DFT results

Compound, Symmetry, System, Theory, Remark, Result, measured
tetragonal K₂TlFeO₄, No. 82, -, LDA+U, not the ground state, max. atomic spin moment m_s 4.086 Bohr magnetons, -
monoclinic Hg₃SSe₂(010) surface, No. 9, 12.8 Å film, DFT-LDA, -, ionization energy 5.46 eV, -
tetragonal MoRh₄, No. 87, -, GGA-PBEsol, -, bulk modulus B 297 GPa, -
monoclinic Fr₂Ag₂HfSe₄, No. 5, -, DD-RSH-CAM, -, theoretical largest energy gap near the Fermi level 3.234 eV; theoretical energy separation between the highest filled and lowest empty states 3.234 eV, -
CrAl4, I4/m, "(101) surface, 12.1 Å film", HISS, -, theoretical energy band gap 0.00 eV, -
tetragonal LaRhGa(100) surface, No. 129, 8.6 Å film, r2SCAN+D3(BJ)+SOC, -, surface formation energy 1.26 J m⁻², -
thortveitite-type Sc₂Ge₂O₇, No. 12, "substitutional cobalt impurity at the germanium site, 1 in 8", HSE, -, ΔE_sub 3.25 eV, -
orthorhombic Cd₂SeTe, No. 31, -, BLYP, -, theoretical energy band gap 0.15 eV, -
orthorhombic YIrSi(010) surface, No. 62, 6.3 Å film, PET-OMat-S (machine-learned potential), -, surface formation energy 1.60 J m⁻², -
monoclinic BaPt₃, No. 12, "neutral platinum vacancy (site 3 of 3), 36-atom cell", r²SCAN, -, mean outward relaxation of the nearest neighbours around the defect 0.052 Å; maximum host-atom displacement 0.189 Å, -
D023 MgAg₃, No. 139, -, EAM (force field), -, cell volume per atom 18.2 Å3/atom, MgAg3 (Pm-3m): volume = 17.34 Å³/atom (diffraction)
monoclinic Li₅AuO₄, No. 12, "substitutional sulfur impurity at the oxygen site, 1 in 16", GW (G0W0@r2SCAN), -, theoretical largest energy gap near the Fermi level 4.469 eV; theoretical energy separation between the highest filled and lowest empty states 4.469 eV, -